Computed values

At the M08-SO level, Al2SnSe (I-42d) shows a theoretical band gap of 3.32 eV.

At the vdW-DF3-opt2 level, VRu$_2$Zn (P4/mmm) (at a pressure of 4 GPa) shows a theoretical band gap of 0.00 eV.

According to M08-SO, delafossite AgInO$_2$ (remark: doubtful: the step to a band edge, which was taken from another method's bands, may not hold here) has a theoretical band gap of 4.45 eV. Experimentally, it has an optical gap of 2.1 eV (from a Tauc plot, at an unstated temperature, by diffuse reflectance, on a powder).

According to HSE, Pb$_2$Zn$_3$S$_3$Se$_2$ (R3m) (keeping the Hg$_2$Zn$_3$S$_3$Se$_2$ lattice) has a theoretical band gap of 1.19 eV.

According to HSE06+D3(BJ), Ti$_4$SnGeAs$_2$Te$_4$ (I$\bar{4}$2m) has a theoretical band gap of 0.00 eV.

At the HSE level, Ba2SrCu3O6 (C2/m) (+2.4% biaxial strain in the (100) plane, other dimensions held) shows a theoretical band gap of 0.00 eV.

At the HSE level, RbNa$_2$CuO$_2$ (I4/mmm) shows a theoretical band gap of 3.33 eV.

According to PBEsol+SOC, Fe$_4$Pd$_5$ (I4/mmm) has a theoretical band gap of 0.00 eV.

At the r²SCAN level, AcSeCl (F$\bar{4}$3m) shows a theoretical band gap of 3.91 eV.

According to HSE, Cs$_2$Cd$_2$SPo$_2$ (C2/m) has a theoretical band gap of 1.74 eV.

According to BEEF-vdW, SrZn$_2$Bi$_2$ (P$\bar{3}$m1) has a theoretical band gap of 0.00 eV.

At the HSE level, ScCoC2 (P4/nmm) shows a theoretical band gap of 0.00 eV.

According to r²SCAN+SOC, VCu$_2$Al (Fm$\bar{3}$m) has a theoretical band gap of 0.00 eV.

According to HSE12, RuCoAl (Cmcm) (ε$_{biax}$ = -1.6% in the (001) plane) has a theoretical band gap of 0.00 eV.

According to vdW-DF, CaScTiPt$_2$ (I$\bar{4}$m2) has a theoretical band gap of 0.00 eV.

At the EV93 level, Fr$_2$MoAgI$_6$ (Fm$\bar{3}$m) shows a theoretical band gap of 0.60 eV.